How well do first-principles methods describe CrNbF6 (I4/mmm)?

### Volume
| source | value | notes |
|---|---|---|
| r2SCAN+U | 17.19 Å³/atom | calculated |
| r2SCAN | 17.1 Å³/atom | calculated |
| PBE+U | 17.97 Å³/atom | calculated |
| MACE-MPA-0+D3(BJ) (machine-learned potential) | 17.87 Å³/atom | calculated |
| PBE | 17.69 Å³/atom | calculated |
| expt. | 16.22 Å³/atom | 293 K, diffraction |

### Lattice constant a
| source | value | notes |
|---|---|---|
| r2SCAN | 5.653 Å | calculated |
| expt. | 5.54 Å | powder diffraction |
| expt. | 5.54 Å | 293 K, diffraction |

### Lattice constant c
| source | value | notes |
|---|---|---|
| r2SCAN | 8.549 Å | calculated |
| expt. | 8.453 Å | 293 K, diffraction |